DFT results

Q: What does LDA give for C4H4I2HgN2 (C2/c) (remark: doubtful: it relaxed to a cell whose proportions differ from the given one's by over 8%)?
A: The mean atomic volume is 15.2 A^3/atom.

Experiment gives TaS2 (P63/mmc) a volume of 19.18 Å³/atom (diffraction).
Task: estimate the optB88-vdW result for orthorhombic TaS2 (Fmm2, No. 42) (input structure: Cmm2, No. 35).
Answer: mean atomic volume 19.8 A^3/atom

Task: estimate the GGA-PBEsol result for Ti3Pd5 (P4/mmm).
Answer: mean atomic volume 15.0 A^3/atom

Q: What does PET-OMat-S+D3(BJ) (machine-learned potential) give for cubic He (Fm-3m, No. 225)?
A: The mean atomic volume is 11.1 A^3/atom.